First-principles data

Formula  Space group  Case  Functional  Volume [Å³/atom]  observed
AlSb  P63/mmc  +2% biaxial strain in the (0001) plane  DFT-PBEsol  23.4  unstrained AlSb (F-43m): volume 28.86 Å³/atom (diffraction)
Cu4SnBi  F-43m  -  PET-MAD-S 1.6 (machine-learned potential)  16.2  -
SrCuGe  P63/mmc  -  PET-MAD-S 1.6 (machine-learned potential)  23.3  -
ZrWSn2S8  C2/m  -  PET-MAD-S 1.6 (machine-learned potential)  23.5  -
TiCoBi  F-43m  -  vdW-DF3-opt2  17.7  -
ZnAl2SnN4  I-4  -  DFT-r2SCAN  11.8  -
ordered In0.8Al0.2N  R3m  -  DFT-HSE06  14.4  -
Sr2CuAl  R3m  -  DFT-r2SCAN  34.5  -
trigonal elemental selenium  -  +1.6% biaxial strain in the (11-20) plane  MACE-MPA-0+D3(BJ) (machine-learned potential)  29.0  unstrained Se (P3121): volume 26.10 Å³/atom (diffraction)
Sr2N2H  C2/c  -  PET-OMat-S (machine-learned potential)  18.3  -
Sc3SiN  P4/mbm  -  DFT-r2SCAN  16.3  -
L21 TiNi2In  -  -  DFT-PBEsol  13.7  -